First-principles data

crystal; symmetry; case; method; calculated bandgap [eV]; experiment
Ag4Sn2Se5; R-3m; (10-11) surface, 3.6 Å film; PBEsol; 0.0; -
RuWB4(11-20) surface; P-6m2; d_slab = 5.8 Å; r2SCAN; 0.0; -
GaInAg2Te4(100) surface; I-42m; d_slab = 6.3 Å; r2SCAN+D3(BJ)-ATM; 1.2; AgGa0.5In0.5Te2 (alloy, I-42d): band gap 1.12 eV (film, 295 K, optical absorption edge)
MgAs2O6; P-31m; -; HSE06; 5.4; -
CaSrSi(110) surface; F-43m; d_slab = 7.8 Å; evGW0@r2SCAN; 1.0; -
Hf2MoTi2S5Se5; Cm; -; rVV10; 0.0; -
PdNi3Sr4Se8; C2/m; -; HSE06; 1.0; -
Hg2Rb4O(010) surface; C2/m; d_slab = 10.6 Å; BEEF-vdW; 0.0; -
Ti3FeRh2; P4/mmm; (101) surface, 8.4 Å film; HISS; 0.0; -
AuPtCaSr; -; (110)-oriented slab, ~8 Å thick; HSE06; 0.0; -
orthorhombic Cu2BaS2(001) surface; -; d_slab = 10.2 Å; HSE06; 1.5; bulk Cu2BaS2 (α, Pnma): band gap 2.3 eV
ordered Ge0.5Si2.5C(11-20) surface; P3m1; d_slab = 5.0 Å; WC; 0.0; -